DFT results

Compound, Space group, Case, expt., Theory, Remark, Result
CuPtF6, R-3, -, -, GGA-PBEsol, -, DOS near EF (about ±0.2 eV) 0.683 states/eV per atom; degree of spin polarisation around EF -99.87 %; Voigt–Reuss–Hill shear modulus 14.99 GPa; Hill-averaged Young's modulus 39.71 GPa; elastic modulus C11 49.94 GPa; elastic modulus C12 18.22 GPa
InSbS3, Cmc21, -, -, PET-OMat-S+D3(BJ) (machine-learned potential), doubtful: the cell is unstable against strain in DFT, Voigt–Reuss–Hill shear modulus 12.97 GPa; Hill-averaged Young's modulus 34.72 GPa; ν_VRH 0.338
Sn₂Mn₂Ca, I4/mmm, in the BaMn₂Sn₂ lattice, -, r²SCAN, -, total magnetic moment per atom 0.00 μ_B/atom
ordered Cd₀.₅Hg₀.₅BeTe₂, P3m1, -, -, PET-MAD-S 1.6 (machine-learned potential), -, volume per atom 28.8 A^3/atom
ordered BaSe₀.₇₅Te₀.₂₅, I4/mmm, "ε_[110] = +0.5%, uniaxial", -, HSE06, -, calculated band gap 2.64 eV
Sn₂HfGeO₈, Pmmm, -, -, r²SCAN, -, "min. optical phonon freq. at Γ (imag. as negative) 75.39 cm⁻¹; κl,avg (300 K) 18.96 W/m·K; average lattice thermal conductivity of the isotopically pure crystal at 300 K 19.29 W/m·K"
ordered Ge₀.₅Sn₀.₅S₀.₇₅Se₀.₂₅, Cm, -, -, GGA-PBEsol, -, volume per atom 22.1 A^3/atom
3C-Ag, -, "ε = +2% along [110], all other strain components zero", unstrained Ag (Fm-3m): plasma energy = 8.9 eV (Drude fit to optical data), LDA, -, "DOS near EF (about ±0.2 eV) 0.259 states/eV per atom; avg. Fermi velocity vF 14.29 10⁵ m/s; Drude plasma energy ħω_p averaged over directions 9.306 eV; orientation-averaged ρλ product 8.226 10⁻¹⁶ Ω m²; strain energy per atom 3.491 meV per atom; uniaxial stress (+ tensile, − compressive) 3.776 GPa"